First-principles data

Cr2Hf3Ir2Ti (No. 107)
functional: optPBE-vdW
volume: 16.5 Å³ per atom

AlCu2S4Tl (No. 82)
functional: DFT (PBEsol)
volume: 19.8 Å³ per atom

MgPt2Sc2 (No. 127)
functional: PET-OMAD-S (machine-learned potential)
volume: 18.6 Å³ per atom

ordered In0.75Ga0.25As (No. 38)
functional: HISS+SOC
volume: 27.8 Å³ per atom

Ti2Pt2Pd (P4/mbm)
functional: MACE-MPA-0 (machine-learned potential)
volume: 16.2 Å³ per atom

BaBi2Sr2 (No. 164)
functional: DFT-LDA
volume: 39.6 Å³ per atom

Au2Ta3 (No. 139)
functional: r2SCAN meta-GGA
volume: 17.6 Å³ per atom

Ge3O12SiZn4 (No. 2)
functional: rigid-ion Morse (force field)
volume: 9.1 Å³ per atom

AgAl4Au3O8 (No. 44)
functional: r2SCAN meta-GGA
volume: 11.1 Å³ per atom

AlAu2Ca (No. 62)
functional: DFT (PBEsol)
volume: 19.9 Å³ per atom

MgRh2Ta (No. 123)
functional: r2SCAN-L
volume: 15.7 Å³ per atom

Ge2O8SiSn (No. 10)
functional: MACE-MPA-0+D3(BJ) (machine-learned potential)
volume: 9.8 Å³ per atom

CsIn3 (No. 119)
functional: PET-MAD-S 1.6 (machine-learned potential)
volume: 35.3 Å³ per atom
measured: volume 34.77 Å³/atom (diffraction)

In2Se3Zr (No. 11)
functional: r2SCAN+rVV10
volume: 27.1 Å³ per atom

CaCu3O6Sr2 (No. 12)
functional: HSE12s+SOC
volume: 12.6 Å³ per atom

cesium monouranate (No. 139)
functional: HSE06 hybrid DFT
volume: 20.9 Å³ per atom

C2Hf2NZr (No. 8)
functional: DFT (PBEsol)
volume: 12.1 Å³ per atom

In4N3P (No. 186)
functional: DFT (PBEsol)
volume: 17.5 Å³ per atom

Ta2Mo5 (I4/mmm)
functional: r2SCAN meta-GGA
volume: 16.3 Å³ per atom

Ag4Hg4Pd (No. 139)
functional: MACE-MPA-0 (machine-learned potential)
volume: 19.7 Å³ per atom

AlGa3HgSb4Te (No. 6)
functional: SevenNet-l3i5 (machine-learned potential)
volume: 31.1 Å³ per atom

MgZnSi2O6 (C2/c)
functional: r2SCAN meta-GGA
volume: 10.9 Å³ per atom

F6GaIn2 (No. 12)
functional: PET-MAD-S 1.6 (machine-learned potential)
volume: 14.4 Å³ per atom

CaMgP2Se6 (R3)
functional: r2SCAN+rVV10
volume: 25.4 Å³ per atom